Computed values

[HISS] Mo2P3 in No. 187, +2.25% biaxial strain in the (0001) plane, other dimensions held: electronic density of states near the Fermi level (within about 0.2 eV) = 0.133 states/eV per atom, E_strained − E_unstrained = 18.64 meV atom⁻¹, avg. in-plane stress (+ = tension) = 8.429 GPa
[LDA] post-perovskite MgGeO3 in Cmcm, +1% biaxial strain in the (100) plane, other dimensions held: calculated E_g^dir = 2.698 eV [measured: unstrained MgGeO3 (Pbca): optical gap = 5.68 eV (polycrystal, 295 K, diffuse reflectance)]
[HSE06] Sr2CAs2ClBr in No. 8, -1.5% uniaxial strain along [010], other dimensions held: calculated bandgap energy = 1.79 eV
[PBEsol] In3AlAsP3 in No. 25: maximum phonon frequency at Γ (simulation cell) = 401.0 cm⁻¹, enthalpy of mixing ΔH_mix from the Pmm2 end members In3AlP4 and In3AlAs4 = 4.321 meV atom⁻¹
[SOGGA] ScZrRuPt in F-43m: electronic density of states near the Fermi level (within about 0.2 eV) = 0.737 states/eV per atom, average electron speed at the Fermi level = 4.438 10⁵ m/s
[PET-OMAD-S (machine-learned potential)] Hg3S2Te in No. 44: Voigt–Reuss–Hill shear modulus = 13.48 GPa, E_Hill = 37.12 GPa, Hill-averaged Poisson ratio = 0.377, isotropic aggregate V_P = 2.959 km/s, v_t (polycrystal) = 1.314 km/s, elastic-constant Debye temperature T_D = 145.2 K
[SG4] BeZnS2 in No. 31: electron effective mass m* = 0.39 m_0
[evGW@r2SCAN] ZnReO3 in No. 148: calculated bandgap energy = 1.38 eV
[PET-MAD-S 1.6 (machine-learned potential)] HfZrGe2 in No. 166: min. optical phonon freq. at Γ (imag. as negative) = 115.1 cm⁻¹
[BEEF-vdW] V4Nb in R-3m, at 12 GPa: electronic density of states near the Fermi level (within about 0.2 eV) = 1.646 states/eV per atom
[PBEsol] Y2ZnGeN4 in No. 82: elastic-constant Debye temperature T_D = 346.4 K
[PBEsol] ScZnAlO4 in No. 160, +2.4% uniaxial strain along [0001], other dimensions held: E_strained − E_unstrained = 5.185 meV atom⁻¹, σ (uniaxial, tension positive) = 6.902 GPa
[PET-OMat-S (machine-learned potential)] Co4CdInGe4 in No. 12: elastic-constant Debye temperature T_D = 267.8 K
[LDA] LiAlI4 in I-4: volume = 35.6 Å^3/atom
[HSE06+D3(BJ)] VHfS4 in No. 187: volume = 18.8 Å^3/atom
[r2SCAN] Ba2Ca2Zn2Bi3As in No. 8: electron effective mass m* = 0.11 m_0
[PET-OMAD-S (machine-learned potential)] TiTa2Nb2 in No. 12: bulk modulus B = 148 GPa
[PBE0] K2BeO2 in No. 139: calculated E_g^dir = 4.950 eV
[vdW-DF2] NbSn2 in No. 140: min. optical phonon freq. at Γ (imag. as negative) = 73.24 cm⁻¹
[r2SCAN+D3(BJ)] ZnSc2GeO6 in No. 164 (remark: without LO-TO splitting): highest phonon wavenumber at q = 0 (without LO–TO splitting) = 747 cm⁻¹
[HSE06] Sc3ZrCu2 in No. 123: electronic density of states near the Fermi level (within about 0.2 eV) = 0.755 states/eV per atom, Voigt–Reuss–Hill shear modulus = 40.06 GPa, E_Hill = 103.2 GPa, elastic stiffness coefficient c11 = 135.0 GPa, elastic stiffness coefficient c12 = 54.25 GPa, elastic stiffness coefficient c13 = 56.82 GPa
[HSE06] Ga3AlNSb3 in No. 6: volume = 23.2 Å^3/atom
[PET-OMat-S (machine-learned potential)] BaCu2GeS3Se in P1, -1% biaxial strain in the (100) plane (remark: doubtful: this method may have relaxed the cell to another structure than the given one; without LO-TO splitting): highest phonon wavenumber at q = 0 (without LO–TO splitting) = 359 cm⁻¹
[HSE06] CsK3S2 in No. 115: min. optical phonon freq. at Γ (imag. as negative) = 52.19 cm⁻¹